First-principles data

SbGaSeTe₂ (R3m, no. 160)
functional: r²SCAN+rVV10
formation energy per atom: -0.2 eV per atom

gallium vanadate (Pnc2, no. 30)
functional: DFT (LDA)
remark: doubtful: it includes the strain energy of another functional's geometry
formation energy per atom: -2.4 eV per atom

BaSrGe₂Se₄ (P2/m, no. 10)
functional: DFT-r2SCAN
formation energy per atom: -1.1 eV per atom

Ba₂ZrHfO₆ (P4/mmm, no. 123)
functional: SCAN
formation energy per atom: -3.7 eV per atom

CsBiTe₂ (R3m, no. 160)
functional: PET-MAD-S 1.6 (machine-learned potential)
formation energy per atom: -0.7 eV per atom

Co2FeSi (Fm-3m)
functional: DFT-r2SCAN
formation energy per atom: -0.4 eV per atom
lab value: formation enthalpy -154 kJ/mol (powder, 298 K, high-temperature direct synthesis calorimetry)

NaAg2PS4 (I-42m)
functional: r²SCAN+D3(BJ)
formation energy per atom: -0.6 eV per atom

NbW₂B₆ (R-3m, no. 166)
functional: DFT-PBEsol
formation energy per atom: -0.4 eV per atom

Ba2LuRuO6 (Fm-3m), started as Fm-3m
functional: SOGGA
formation energy per atom: -2.5 eV per atom

Mo2RuTe4 (P-1)
functional: DFT-HSE06
formation energy per atom: -0.4 eV per atom

PbOsF₆ (R-3m, no. 166)
functional: DFT-r2SCAN
formation energy per atom: -2.1 eV per atom

SrPdMnGe2 (I-4m2)
functional: DFT-PBEsol
formation energy per atom: -0.5 eV per atom

UPtSn (F-43m, no. 216)
functional: DFT-PBEsol
formation energy per atom: -0.4 eV per atom

WMnFeAl (F-43m)
functional: WC
formation energy per atom: -0.3 eV per atom

HgMg3S3Te (R3m)
functional: DFT-r2SCAN
formation energy per atom: -1.2 eV per atom

ZnPbTi₄N₂ (P-6m2, no. 187)
functional: optB88-vdW
formation energy per atom: -1.1 eV per atom